Calculated properties

crystal  space group  system  method  result  measured
BiPbO₂Cl  Cmcm, orthorhombic  -  AM05  cell length a 5.641 Å; unit cell dimension b 12.454 Å; cell parameter along the c axis 5.587 Å  a = 5.627, b = 12.425, c = 5.575 Å (diffraction, on the paper's own axes)
Cr₅Ge₃  I4/mcm, tetragonal  -  AM05  V/N 12.2 Å³ per atom  -
Pb₂NbO₈Se₂Cl  P2₁, monoclinic  single point on the r2SCAN geometry  HSE06 with spin-orbit coupling  theoretical minimum direct band gap 3.76 eV  -
VAg₂I₃O₁₁  Pbca, orthorhombic  at the r2SCAN+rVV10 geometry  r2SCANh  theoretical band-gap energy 1.72 eV  -
delafossite InAgO₂  -  -  DFT (r2SCAN)  cell length a 3.285 Å; cell parameter along the c axis 18.943 Å  a = 3.277, c = 18.887 Å (3-layer polytype, powder XRD)
Sr2YbNbO6  P21/c  -  PBE+D3  ΔE_f -3.03 eV atom⁻¹  -
wurtzite-stannite CdLi₂GeS₄  -  single point on the r2SCAN geometry  G0W0 from r2SCAN, plus r2SCAN's shift by spin-orbit coupling  theoretical minimum direct band gap 4.08 eV  band gap 3.1 eV (powder, diffuse reflectance)
1T-VSe₂  -  -  r2SCAN+rVV10  ΔE_f -0.85 eV atom⁻¹  -
NiCO₃  R3̄c, rhombohedral  -  LAK  cell length a 4.635 Å; cell parameter along the c axis 14.845 Å  a = 4.602, c = 14.729 Å (calcite structure, powder, 300 K, energy-dispersive XRD)
Os₂Si₃  Pbcn, orthorhombic  -  rVV10  theoretical minimum direct band gap 0.86 eV  band gap 2.3 eV (direct, approximate)
SrGeO3  Pm-3m  -  rVV10  elastic tensor component C33 270 GPa; elastic tensor component C44 134 GPa; elastic tensor component C66 134 GPa  -
TaAgO₃  R3c, rhombohedral  -  PBE0  cell length a 5.532 Å; cell parameter along the c axis 13.760 Å  a = 5.528, c = 13.716 Å (trigonal)
TbPO₄  I4₁/amd, tetragonal  -  r2SCAN, Reuss's bound at 300 K  K_0 143 GPa  -
chalcopyrite AlAgS₂  -  single point on the r2SCAN geometry  G0W0 from r2SCAN  theoretical band-gap energy 3.50 eV  band gap 3.13 eV (chalcopyrite)
TaCaO₂N  Pmc2₁, orthorhombic  single point on the r2SCAN geometry  LC-ωPBE  theoretical minimum direct band gap 7.68 eV  TaCaO2N (perovskite, Pnma): band gap 2.4 eV
LuCd₄O₁₀B₃  Cm, monoclinic  single point on the r2SCAN geometry  an optimally tuned hybrid with spin-orbit coupling  theoretical band-gap energy 4.67 eV  -